DFT results

Compound & Space group & System & Method & Remark & Result & experiment \\
\hline
TaWV$_2$Ge$_2$ & P4mm & - & HSE06 & - & V/N 15 Å³ per atom & - \\
BaAuSn & P6$_3$/mmc & biaxially strained by +1.5% in the (11-20) plane & HSEsol & - & electronic density of states near the Fermi level (within about 0.2 eV) 0.766 states/eV per atom; energy relative to the unstrained structure 1.278 meV atom⁻¹; mean in-plane normal stress in the tension-positive convention 0.531 GPa & - \\
AlSiCN & P3m1 & at 8 GPa & HSE06 & - & calculated VBM–CBM gap 4.5 eV & - \\
cubic AgNi3N & Pm-3m & biaxially strained by +1.5% in the (001) plane & GGA-PBEsol & - & electronic density of states near the Fermi level (within about 0.2 eV) 1.051 states/eV per atom; spin polarization P close to the Fermi level -4.81 %; maximum spin magnetic moment on a single atom 0.068 μB; energy relative to the unstrained structure 5.283 meV atom⁻¹; mean in-plane normal stress in the tension-positive convention 5.080 GPa & - \\
Ca2IrAgC & P4/mmm & - & SCAN & - & formation energy -0.4 eV atom⁻¹ & - \\
YZnAsO & P4/nmm & fixed YZnPO cell & M06-HF & - & calculated direct band gap 6.268 eV & unstrained YZnAsO (P4/nmm): band gap 1.9 eV (optical) \\
InAlCl$_6$ & C2 & biaxially strained by -0.5% in the (001) plane & M06-SX & - & calculated VBM–CBM gap 5.8 eV & - \\
Ni$_4$Ag$_4$Ge & I4/mmm & - & HISS & doubtful: it relaxed to a cell whose proportions differ from the given one's by over 8% & V/N 15 Å³ per atom & - \\
GeSi$_{10}$C & P3m1 & - & r2SCAN+SOC & - & formation energy 0.2 eV atom⁻¹ & - \\
Ta$_2$Mo$_2$CN & Pm & - & SCAN & doubtful: it includes the strain energy of another functional's geometry & formation energy -0.4 eV atom⁻¹ & - \\
CoAgNi$_4$Ga$_2$ & I4/mmm & - & r²SCAN & - & magnetic moment 0.3 Bohr magnetons per atom & - \\
Y$_2$AuO$_2$ & I4/mmm & - & GGA-PBEsol & - & lowest q = 0 optical phonon frequency ν$_{opt}$ (minus sign if imaginary) 55.16 cm-1; 300 K lattice-scattering resistivity in the basal plane 13.29 μΩ·cm; c-axis ρ$_e$-ph at room temperature 1391 μΩ·cm; electron-phonon coupling constant λ 0.318; electronic mean free path at room temperature 11.87 nm & - \\
η-AuSn$_4$ & Ccce & +1.6% [001] uniaxial strain & HSE06 & - & electronic density of states near the Fermi level (within about 0.2 eV) 0.395 states/eV per atom; energy relative to the unstrained structure 1.319 meV atom⁻¹; axial stress under uniaxial loading (tensile positive) 1.103 GPa & - \\
InP & P4$_2$/mnm & - & r²SCAN & - & calculated VBM–CBM gap 1.2 eV & InP (phase not stated): band gap 1.35 eV (direct, approximate) \\
GdAgGa$_2$Al & I-4m2 & - & HSE06 & - & formation energy -0.5 eV atom⁻¹ & - \\
BeHg4Se5 & I-4 & - & PET-OMAD-S (machine-learned potential) & - & lowest q = 0 optical phonon frequency ν$_{opt}$ (minus sign if imaginary) 25.69 cm-1 & - \\